DFT results

When Si (space group Ia-3) is calculated with EDIP (force field), the cell volume per atom is 18.7 Å³/atom. As measured, Si (Ia-3) has a volume of 18.26 Å³/atom (diffraction).
We ran DFT (LDA) on CdPbTe2 (space group No. 166) (under uniaxial strain of +1.2% in the [0001] direction) and found that its cell volume per atom is 29.2 Å³/atom.